Simulation summary

With rev-vdW-DF2, we obtain for Mg2Si [Fm-3m] a C33 of 116 GPa, a C44 of 45.4 GPa and a C66 of 45.4 GPa. As measured, it has a C44 of 46.4 GPa (sound velocities).

With vdW-DF2, we obtain for zinc-blende BeSe [F-43m] a volume per atom of 18.3 Å^3/atom.

Calculations on triclinic KAg2SbS3 [P-1] with DFT-PBEsol yield a calculated smallest direct band-gap energy Eg,dir of 1.52 eV.

Calculations on rock-salt SrO [Fm-3m] with BEEF-vdW yield a rigidity modulus μ of the isotropic aggregate of 54.8 GPa, a tensile modulus (isotropic) of 134 GPa, an aggregate Poisson's ratio of 0.224, a C11 of 156 GPa, a C12 of 43.6 GPa and a C13 of 43.6 GPa. Measurements on it find a shear modulus of 58.1 GPa (298 K), a Young's modulus of 142.3 GPa (300 K, Hill average of single-crystal elastic constants), a Poisson's ratio of 0.212 (rock salt, single crystal, 300 K, Hill average from single-crystal constants, ultrasonic pulse), a C11 of 173 GPa (NaCl type, single crystal, 298 K, adiabatic) and a C12 of 43.5 GPa (rock salt, single crystal).

With SCAN, we obtain for hexagonal perovskite Ba5Nb4O15 a formation energy from the elements of -3.24 eV per atom.

Calculations on tetragonal TeI4 [I41/amd] with r2SCAN+D3 yield a calculated band gap Eg of 1.82 eV.

Calculations on Ba4Ge3S9Cl2 [P63] (on the r2SCAN+rVV10 structure) with an optimally tuned hybrid with spin-orbit coupling yield a calculated smallest direct band-gap energy Eg,dir of 4.66 eV. Experiment gives it a band gap of 2.91 eV (hexagonal).

Calculations on BeAl2O4 [Pnma] with DFT (LDA) (remark: of the electrons alone, at long wavelengths) yield an index of refraction (n) of 1.78 and a birefringence magnitude of 0.00769. Experiment gives it a refractive index of 1.76 (chrysoberyl, cymophane) and a size of the birefringence of 0.009 (chrysoberyl, single crystal, at 589 nm).

With optB88-vdW, we obtain for otavite (CdCO3) [R-3c] a volume per atom of 11.7 Å^3/atom. In experiments on it, the volume is 11.39 Å³/atom (diffraction).

With PBE0, we obtain for orthorhombic Sr2SnS3F2 [Pnma] (using the r²SCAN-relaxed structure) a calculated band gap Eg of 3.92 eV. Measurements on Sr2SnS3F2 (orthorhombic) find a band gap of 3.06 eV.

With r2SCANh, we obtain for spinel ZnCr2S4 [Fd-3m] a calculated smallest direct band-gap energy Eg,dir of 1.79 eV.

Calculations on cubic diamond (C) with vdW-DF-cx yield a rigidity modulus μ of the isotropic aggregate of 519 GPa, a tensile modulus (isotropic) of 1118 GPa, an aggregate Poisson's ratio of 0.0766, a C11 of 1053 GPa, a C12 of 134 GPa and a C13 of 134 GPa. In the lab, it shows a shear modulus of 511.1 GPa (diamond, single crystal, unrelaxed, resolved on {111}<110> slip system, from measured elastic constants), a Young's modulus of 1000 GPa (diamond, 298 K), a Poisson's ratio of 0.069 (diamond, polycrystal, CVD), a C11 of 1076.4 GPa (cubic, 298 K) and a C12 of 125.2 GPa (diamond).

With r2SCANh, we obtain for fluorite-type CoSi2 a volume per atom of 12.4 Å^3/atom. Experimentally, it has a volume of 12.87 Å³/atom (diffraction).

Calculations on hexagonal Cr2GaC [P63/mmc] with rVV10 yield a formation energy from the elements of -0.05 eV per atom.

With r2SCAN+U, we obtain for cubic Co3O4 [Fd-3m] (remark: with HSE06's ε∞) an ω_max(Γ) with LO-TO splitting of 729 cm-1.

Calculations on monoclinic Ga4SnSe7 [Pc] with rev-vdW-DF2 yield a volume per atom of 26.9 Å^3/atom. In the lab, Ga4SnSe7 (Pc) shows a volume of 26.25 Å³/atom (293 K, diffraction).